First-principles data

When ordered FeS0.5Se0.5 [#11] is calculated with r²SCAN+rVV10 (remark: doubtful), the N(E) within ~0.2 eV of EF is 0.600 states/eV per atom.

When a (010)-oriented surface of Hg6SeTe5 [#8] (thickness t = 13.7 Å) is calculated with PBEsol, the E_vac − E_VBM is 4.89 eV.

When NiCo2Ge2 [#156] is calculated with LDA, the calculated bandgap energy is 0.00 eV.

When the (11-20) surface of Al2CTe [R3m] (3.6 Å film) is calculated with PBEsol, the calculated bandgap energy is 1.46 eV.

When a sheet of 1T-SnSSe (layer count 1) is calculated with LDA (remark: doubtful), the EA is 5.30 eV.

We ran optB88-vdW on Ge4TeSe3 [R3m] and found that its Hill shear modulus is 22.66 GPa, its Young's modulus (Voigt–Reuss–Hill average) is 56.77 GPa, its C11 is 89.31 GPa, its C12 is 25.15 GPa, its C13 is 25.80 GPa and its C33 is 39.45 GPa.

We ran PBEsol on a neutral interstitial Xe atom in HfWO5 [#26] (28-atom cell, μi = μi(pure element)) and found that its formation energy is 0.72 eV.

We ran PET-OMAD-S (machine-learned potential) on a (010)-oriented surface of ordered Hf0.5Zr0.5Si2 [#38] (thickness t = 3.7 Å) and found that its surface energy is 2.03 J m-2.

We ran r2SCAN on Mg2ZnSi2GeP6 [#8] and found that its average bond length from Mg to its 4 closest atoms is 2.457 Å and its average bond length from Zn to its 4 closest atoms is 2.333 Å.

When a (100) film of NbWGe2Si2 (film thickness ~12 Å, plane indexed on the ordered lattice, V replacing the outermost Ge atoms) is calculated with rev-vdW-DF2, the N(E) within ~0.2 eV of EF is 0.657 states/eV per atom.

When WSeS [#12] is calculated with MACE-MPA-0+D3(BJ) (machine-learned potential), the mean atomic volume is 19.3 A^3/atom.

We ran HSE06@PBE on a sheet of berndtite (SnS2) [#164] (layer count 1) and found that its E_vac − E_VBM is 7.32 eV. Measurements on SnS2 (P-3m1) find an ionisation energy of 6.54 eV.

When BeGePAs [#160] is calculated with r2SCAN, the N(E) within ~0.2 eV of EF is 0.056 states/eV per atom.

When the (10-10) surface of hexagonal Pd2Ge [P-62m] (5.8 Å film) is calculated with PBEsol, the N(E) within ~0.2 eV of EF is 0.337 states/eV per atom.

When a (110)-oriented surface of B1 PbTe (thickness t = 9.3 Å) is calculated with PET-MAD-S 1.6 (machine-learned potential), the surface energy is 0.27 J m-2.

When D03 Fe3Co is calculated with LDA, the net magnetization is 2.39 Bohr magnetons per atom. In experiments on Fe0.75Co0.25 (alloy, Im-3m), the saturation moment per atom is 2.45 μB (magnetization).